DFT results

DFT-LDA run on In2GaN2As in Imm2, (010) surface, 7.5 Å film finished: work function = 4.47 eV
DFT-LDA run on Ca2Au2Pb in P4/mbm, (100) surface, 7.9 Å film finished: work function = 3.51 eV
PBE+D3(BJ) run on nickel selenide (NiSe) in P4/nmm, No. 129, free-standing 2D crystal, 4 monolayers finished: work function = 4.85 eV
DFT (PBEsol) run on hcp Ru in P63/mmc, (0001) surface, 17.2 Å film finished: work function = 5.10 eV; vs experiment: work function 5.51 eV ((0001) face)
DFT (PBE) run on Nb4C3 in R-3m, (11-20) surface, 7.8 Å film finished: work function = 3.63 eV
DFT (PBEsol) run on C40 VSi2(0001) surface in P6_422, No. 181, thickness t = 4.2 Å finished: work function = 4.23 eV; vs experiment: VSi2 (P6222): work function 3.2 eV (298 K)
r2SCAN+rVV10 run on cobalt nickel silicide (Co3NiSi2) in P2_1/m, No. 11, (010) face, thickness t = 7.3 Å finished: work function = 5.00 eV
DFT (PBE) run on titanium telluride (Ti5Te4) in I4/m, No. 87, (001) face, thickness t = 5.6 Å finished: work function = 3.87 eV
DFT (PBEsol) run on HfMoCN(11-20) surface in P3m1, No. 156, thickness t = 5.9 Å finished: work function = 3.98 eV
WC run on cubic CoGe(001) surface, thickness t = 9.3 Å finished: work function = 4.58 eV
DFT (PBE) run on WGeSi(001) surface in Cmcm, No. 63, thickness t = 7.0 Å finished: work function = 4.36 eV
BLYP run on face-centered cubic Rh(311) surface, thickness t = 4.6 Å finished: work function = 4.64 eV; vs experiment: Rh (fcc, Fm-3m): work function 4.98 eV (298 K)